Simulation summary

formula	space group	system	functional	remark	result	measured
cesium bromide	P6$_{3}$/mmc	-	LDA	without LO-TO splitting	highest Γ-point phonon frequency 94 cm-1	CsBr (Pm-3m): highest zone-centre phonon = 76.39 cm⁻¹ (measured phonon dispersion)
NbRuNiAl	I$\bar{4}$m2	P = 2 GPa	r2SCAN	-	DOS within ~0.2 eV of E$_{F}$ 0.594 states/eV per atom; average Fermi velocity 2.462 10⁵ m/s	-
Tl$_{2}$SeBr$_{6}$	I4/m	-	PBEsol	-	Hill shear modulus 4.98 GPa; E$_{Hill}$ 13.71 GPa; elastic tensor component C$_{11}$ 32.35 GPa; elastic tensor component C$_{12}$ 8.63 GPa; elastic tensor component C$_{13}$ 15.05 GPa; elastic tensor component C$_{33}$ 26.26 GPa	-
Nb2CN	P63/mmc	-	r2SCAN	-	e-ph resistivity at room temperature (I ∥ ab) 36.06 uOhm cm; phonon-limited electrical resistivity ρ$_{c}$ at room temperature 21.86 uOhm cm; electron-phonon coupling constant λ 0.863; electronic MFP λ$_{e}$ (T = 300 K) 3.385 nm	-
2H-tungsten ditelluride	-	-	BEEF-vdW	-	mean atomic volume 27 A^3/atom	-
HfTi2	P-6m2	-	rev-vdW-DF2	-	mean atomic volume 19 A^3/atom	-
TaBiV$_{2}$O$_{10}$	Amm2	-	PBEsol	doubtful	ε$_{∞}$ (isotropic average) 6.490; static refractive index n(0) averaged over directions 2.548	-
MgO2	Pa-3	-3% biaxial strain in the (001) plane	PBEsol	-	mean atomic volume 9 A^3/atom	-
B$_{2}$AsN	P$\bar{4}$m2	-	HSE06	-	theoretical direct gap E$_{g}$,dir 0.929 eV	-
ZrPtNi4	F-43m	at 7.5 GPa	LDA	-	DOS within ~0.2 eV of E$_{F}$ 0.984 states/eV per atom	-
Sc$_{2}$InN$_{3}$	I4/mmm	-	revPBE0	-	theoretical direct gap E$_{g}$,dir 2.401 eV	-
NbCo$_{4}$Ga	F$\bar{4}$3m	-	PBEsol	-	mean atomic volume 12 A^3/atom	-
KGaSiSeS$_{3}$	P1	-	HSE06	-	theoretical direct gap E$_{g}$,dir 4.295 eV	-
Ga2BP3	P3m1	-1.2% uniaxial strain along [0001]	r2SCAN	-	avg. transverse strain ε$_{T}$ 0.233 %	-
Ta$_{8}$Pd	I4/mmm	P = 3 GPa	TM	-	mean atomic volume 17 A^3/atom	-
In2Al5As7	R3m	-	HSE06	-	theoretical E$_{gap}$ 1.7 eV	-
Si$_{3}$C	P$\bar{4}$m2	+1.6% (001) biaxial strain	r2SCAN	-	DOS within ~0.2 eV of E$_{F}$ 0.063 states/eV per atom; E(ε) − E(0) 5.737 meV atom⁻¹; mean biaxial stress (tension positive) 3.864 GPa	-
rhombohedral BTO	-	-	HSE06	without LO-TO splitting	highest Γ-point phonon frequency 563 cm-1	highest zone-centre phonon = 522 cm⁻¹ (single crystal, Raman scattering)
Ag2CdSnSe4	I-42m	+1.5% biaxial strain in the (110) plane	PBEsol	-	lowest optical-branch frequency at the BZ center (negative for an imaginary mode) 29.42 cm-1	-
Al4GaNAs4	I-4	-	PBEsol	-	direction-averaged hole mass m$_{h}$ (harmonic mean) 0.692 m₀; Hill shear modulus 46.93 GPa; E$_{Hill}$ 119.5 GPa; elastic tensor component C$_{11}$ 139.8 GPa; elastic tensor component C$_{12}$ 55.23 GPa	-
AlInN2	P-4m2	+3% uniaxial strain along [100]	SOGGA11	doubtful	ε$_{∞}$ (isotropic average) 6.179; static refractive index n(0) averaged over directions 2.486	-
CaB$_{2}$C$_{2}$	Pnnm	-	LDA	-	lowest optical-branch frequency at the BZ center (negative for an imaginary mode) 132.1 cm-1	-
InCoCu$_{2}$Sn$_{8}$	I4/mmm	-	r2SCAN+rVV10	-	mean atomic volume 23 A^3/atom	-
TaPt2Se4STe	Cm	-	rVV10	-	incompressibility 44 GPa	-